DFT results

CSi$_{7}$ (Amm2) by GFN1-xTB (tight binding) → volume 19.1 Å³ per atom
kappa-Fe3AlC (Pm-3m) by WC → volume 10.3 Å³ per atom
NbP (niobium monophosphide) (I4$_{1}$md), under biaxial strain of +1% in the (001) plane by DFT (PBE) → volume 16.1 Å³ per atom
SiO$_{2}$ (silicon dioxide) (P6$_{3}$22), under biaxial strain of -1.2% in the (10$\bar{1}$0) plane by SevenNet-0+D3(BJ) (machine-learned potential) → volume 15.4 Å³ per atom [measured: unstrained SiO2 (P3221): volume = 12.55 Å³/atom (diffraction)]
CuPt-ordered GaP$_{0.5}$As$_{0.5}$, 50% unlike-species pairs, R3m ordering by PET-MAD-S 1.6 (machine-learned potential) → volume 21.5 Å³ per atom
Pb$_{2}$AsTaO$_{6}$ (Amm2), [001] axis strained uniaxially by +1% by PET-OMAD-S (machine-learned potential) → volume 14.7 Å³ per atom
Cu$_{4}$Ag (C2/m), under biaxial strain of +1% in the (100) plane by MACE-MPA-0 (machine-learned potential) → volume 13.4 Å³ per atom
SnS2 (Fd-3m), -0.8% uniaxial strain along [111] by DFT (PBEsol) → volume 23.0 Å³ per atom
sellaite (magnesium difluoride), under biaxial strain of -1% in the (001) plane by SevenNet-0 (machine-learned potential) → volume 11.1 Å³ per atom [measured: unstrained MgF2 (P42/mnm): volume = 10.87 Å³/atom (diffraction)]
ordered Zr$_{0.25}$Hf$_{0.75}$Si (Pmm2), under 3 GPa by DFT (PBE) → volume 17.3 Å³ per atom
ordered W$_{0.5}$Mo$_{0.5}$S$_{1.5}$Se$_{0.5}$ (Cm), under biaxial strain of +1.5% in the (100) plane by GFN1-xTB (tight binding) (remark: doubtful: it relaxed to a cell whose proportions differ from the given one's by over 8%) → volume 18.0 Å³ per atom
Li2TaNbO6 (R-3) by DFT-LDA → volume 10.3 Å³ per atom
Nb$_{2}$TaK$_{3}$O$_{9}$ (P4/mmm) by DFT (PBEsol) → volume 12.7 Å³ per atom
zinc-blende AlAs (F-43m), +1% biaxial strain in the (111) plane by WC → volume 23.6 Å³ per atom [measured: unstrained AlAs (F-43m): volume = 22.67 Å³/atom (diffraction)]
rock-salt vanadium monocarbide by DFT-LDA → volume 8.6 Å³ per atom [measured: volume = 9.14 Å³/atom (diffraction)]
NiSr$_{2}$TeO$_{6}$ (I4/m), [001] axis strained uniaxially by +0.5% by MACE-MPA-0 (machine-learned potential) (remark: not the ground state) → volume 13.0 Å³ per atom [measured: unstrained NiSr2TeO6 (C2/m): volume = 12.34 Å³/atom (diffraction)]
ScGe$_{2}$SbTe$_{5}$ (P3m1), under biaxial strain of +3% in the (0001) plane by rev-vdW-DF2 → volume 30.2 Å³ per atom
SnGe3HfSiN8 (Pm), +1.5% uniaxial strain along [100] by MACE-MPA-0 (machine-learned potential) → volume 13.8 Å³ per atom
A-type gadolinium(III) oxide by DFT (PBE) → volume 14.5 Å³ per atom [measured: Gd2O3 (Ia-3): volume = 15.70 Å³/atom (diffraction)]
TiWO5 (Amm2) by PET-OMat-S (machine-learned potential) → volume 13.4 Å³ per atom
wurtzite zinc(II) selenide (P6$_{3}$mc) by PET-OMat-S+D3(BJ) (machine-learned potential) → volume 22.7 Å³ per atom [measured: volume = 22.39 Å³/atom (diffraction)]
SrAl2TiO6 (P4/mmm) by rigid-ion Morse (force field) → volume 10.4 Å³ per atom
ordered CdSnS$_{1.5}$Se$_{0.5}$ (Cm), under 2 GPa by MACE-MPA-0 (machine-learned potential) → volume 23.0 Å³ per atom
Cu$_{4}$Ni (R$\bar{3}$m) by DFT (PBEsol) → volume 11.0 Å³ per atom
wurtzite CdS (P63mc), +1.2% biaxial strain in the (0001) plane by Stillinger-Weber (force field) → volume 25.3 Å³ per atom [measured: unstrained CdS (P63mc): volume = 25.12 Å³/atom (diffraction)]
B4 magnesia, under biaxial strain of -1.5% in the (11$\bar{2}$0) plane by vdW-DF → volume 12.4 Å³ per atom [measured: unstrained MgO (Fm-3m): volume = 9.34 Å³/atom (diffraction)]
3R-molybdenum(IV) selenide (R3m) by DFT-LDA → volume 19.5 Å³ per atom
ordered Hf$_{0.25}$Zr$_{0.75}$Se$_{2}$ (Amm2) by SevenNet-0 (machine-learned potential) → volume 23.8 Å³ per atom
3R-tungsten disulphide (R3m) by MACE-MPA-0+D3(BJ) (machine-learned potential) → volume 17.7 Å³ per atom [measured: volume = 17.74 Å³/atom (diffraction)]
Sn$_{3}$Ge$_{4}$SeTe$_{6}$ (Cm), under biaxial strain of -2% in the (001) plane by PET-MAD-S 1.6 (machine-learned potential) → volume 29.0 Å³ per atom
BiAuO$_{2}$ (P3m1) by MACE-MPA-0 (machine-learned potential) (remark: doubtful: it relaxed to a cell whose proportions differ from the given one's by over 8%) → volume 18.7 Å³ per atom
CoFe$_{2}$ (Fmmm), under biaxial strain of +0.75% in the (010) plane by PET-OMat-S (machine-learned potential) → volume 11.6 Å³ per atom